C6H14Cl2N8Sn (P21/c): theory against experiment

Volume
- lab: 11.27 Å³/atom (293 K, diffraction)
- calculated, r2SCAN+rVV10: 10.58 Å³/atom